DFT results

LaYMn₂Fe₂P₄ in C222 by DFT (PBEsol) (remark: without LO-TO splitting) -> highest zone-center phonon frequency 438 cm-1
MgHgBe2Te4 in P3m1 by DFT (LDA) -> hole mass (harmonic mean over directions) 0.232 m_e
HfV₃CN₂ in Imm2 by r2SCAN+SOC -> formation energy -0.99 eV/atom
BaSr₂NiSi₂O₈ in P3̄m1 by DFT (r2SCAN) (remark: doubtful) -> mean electron effective mass 4.30 m_e
HfWSi in Pnma by DFT (PBEsol) (remark: without LO-TO splitting) -> highest zone-center phonon frequency 419 cm-1
Al3TaO7 in C2221 by hybrid DFT (HSE06) (remark: doubtful) -> hole mass (harmonic mean over directions) 2.911 m_e
AlSb in P42/mnm by hybrid DFT (HSE06) -> computed band gap 1.33 eV; vs experimental value: AlSb (cubic, F-43m): band gap = 1.62 eV (298 K)
Hf₂VNbN₄ in P3m1 by hybrid DFT (HSE06) (remark: doubtful: it includes the strain energy of another functional's geometry) -> formation energy -1.36 eV/atom
Sn4TiS4Se6 in P3m1, +2.25% biaxial strain in the (0001) plane by HSE06+D3(BJ) -> volume 23.3 Å³/atom
AgCuAl₂O₄ in P6̄m2 by vdW-DF-cx (remark: doubtful: it includes the strain energy of another functional's geometry) -> formation energy -2.18 eV/atom
ordered SrHg₂Al₀.₅In₀.₅Si in C2 by DFT (PBEsol) -> density of states within about 0.2 eV of the Fermi level 0.255 states/eV per atom, shear modulus (Hill average) 24.63 GPa, Young's modulus (Hill average) 64.60 GPa, Poisson's ratio (Hill average) 0.311, longitudinal speed of sound in a polycrystal 3.276 km/s, transverse speed of sound in a polycrystal 1.714 km/s
zinc-blende indium phosphide, shear strain of +2.4% between the [110] and [001] directions by HLE17 -> computed smallest direct gap 0.858 eV; vs experimental value: unstrained InP (sphalerite, F-43m): band gap = 1.35 eV (at Γ)
TiPtAu in I4mm by MACE-MPA-0 (machine-learned potential) -> lowest optical phonon at the zone centre (negative if imaginary) 98.82 cm⁻¹
Zr₄C₃N in Pm3̄m, lattice fixed to that of Ti₄C₃N by DFT (PBEsol) -> density of states within about 0.2 eV of the Fermi level 0.170 states/eV per atom
ordered Ga₀.₅Al₀.₅Se in P6̄m2 by PET-OMAD-S+D3(BJ) (machine-learned potential) -> elastic constant C44 14.28 GPa, Poisson's ratio (Hill average) 0.253
Cu2GaAlS4 in I-4 by DFT (PBEsol) -> volume 18.2 Å³/atom
Ni₅PdSn₂ in I4/mmm by PET-OMAD-S (machine-learned potential) -> shear modulus (Hill average) 79.02 GPa, Young's modulus (Hill average) 206.7 GPa, highest zone-centre vibration of the computed cell 273.3 cm⁻¹, energy of mixing from Pd3Sn and Ni3Sn in the Pm-3m structure 33.76 meV/atom, Poisson's ratio (Hill average) 0.308, longitudinal speed of sound in a polycrystal 5.295 km/s
NaInSnF₆ in P312, under biaxial strain of -0.5% in the (0001) plane by DFT (r2SCAN) -> volume 18.0 Å³/atom
ordered Sb₂Se₂Te₀.₅S₀.₅ in P2/m, under biaxial strain of -0.5% in the (001) plane by DFT (LDA) -> energy relative to the unstrained cell 0.386 meV/atom, mean in-plane stress, positive in tension -0.451 GPa
anti-CdI2-type dititanium oxide, ε_[11̄00] = -1%, uniaxial by HISS -> lowest optical phonon at the zone centre (negative if imaginary) 195.8 cm⁻¹
Ba2SrWO6 in Fm-3m by optB88-vdW -> formation energy -3.17 eV/atom
NaLi₂AsBr₆ in R3̄ by B1WC -> computed band gap 4.07 eV
Co2TaSi2 in I4/mmm by DFT (PBEsol) -> elastic constant C33 399.5 GPa, elastic constant C44 109.0 GPa, Poisson's ratio (Hill average) 0.284, longitudinal speed of sound in a polycrystal 6.398 km/s, transverse speed of sound in a polycrystal 3.513 km/s, elastic Debye temperature 503.9 K
Hf₂MoIn in P4/mmm by hybrid DFT (HSE06) -> bulk modulus 131 GPa
ordered IrSi₁.₅Ge₀.₅ in Pm by PET-OMat-S (machine-learned potential) -> shear modulus (Hill average) 68.83 GPa, Young's modulus (Hill average) 180.4 GPa, highest zone-centre vibration of the computed cell 444.4 cm⁻¹, energy of mixing from IrGe2 and IrSi2 in the Pnnm structure 1.579 meV/atom, Poisson's ratio (Hill average) 0.310, longitudinal speed of sound in a polycrystal 5.192 km/s
Na3AlP2 in Ibam by hybrid DFT (HSE06) -> volume 22.4 Å³/atom; vs experimental value: volume = 22.63 Å³/atom (diffraction)
ZrGeC2 in P3m1 by DFT (PBEsol) -> elastic constant C13 111.2 GPa, elastic constant C33 214.7 GPa, elastic constant C44 36.33 GPa, Poisson's ratio (Hill average) 0.338, longitudinal speed of sound in a polycrystal 6.323 km/s, transverse speed of sound in a polycrystal 3.131 km/s
TiTa₄NbC₆ in P3m1 by DFT (r2SCAN) -> phonon-limited resistivity at 300 K 24.0 μΩ cm
K2PdH6 in Fm-3m, on the lattice of Rb2PdH6 by HSE03 -> computed smallest direct gap 4.419 eV
ReO3-type calcium hexafluorozirconate by DFT (PBEsol) -> lowest optical phonon at the zone centre (negative if imaginary) 30.35 cm⁻¹
InAl2N3 in P-3m1, at 3 GPa by DFT (r2SCAN) -> lattice constant a 2.989 Å, lattice constant c 7.425 Å, density 6.094 g/cm³, mean distance to the nearest neighbour 2.087 Å, shortest distance from In to its first shell of neighbours 2.259 Å, longest distance from In to its first shell of neighbours 2.259 Å
AuIn₂ in Fm3̄m by DFT (PBEsol) -> density of states within about 0.2 eV of the Fermi level 0.343 states/eV per atom, mean Fermi velocity 11.62 10⁵ m/s